DFT results

We ran HSE06@PBE on Sn2GeSiO8 in Cmm2 and found that its theoretical largest Eg near the Fermi energy is 2.943 eV and its theoretical highest occupied to lowest unoccupied eigenvalue gap is 2.943 eV. In experiments on ZrSe2 (P-3m1), the band gap is 1.12 eV (single crystal, optical absorption). We ran DFT (PBE) on ZrSe₂ in Pca2₁ and found that its theoretical largest Eg near the Fermi energy is 0.626 eV and its theoretical highest occupied to lowest unoccupied eigenvalue gap is 0.626 eV. When Mn substituting for Li (site 1 of 2) in ordered LiTa₀.₅Nb₀.₅O₃ in R3 (1 in every 8 substituted) is calculated with DFT (PBE) (remark: doubtful: the moment doesn't fit the electron count, so bands are partly filled on this k-mesh), the theoretical largest Eg near the Fermi energy is 1.339 eV and the theoretical highest occupied to lowest unoccupied eigenvalue gap is 0.000 eV. When the neutral F interstitial in Ca₂Ti₂MnO₈ in C2/m (cell size N_atoms = 26) is calculated with DFT (PBEsol), the theoretical largest Eg near the Fermi energy is 1.280 eV and the theoretical highest occupied to lowest unoccupied eigenvalue gap is 0.000 eV.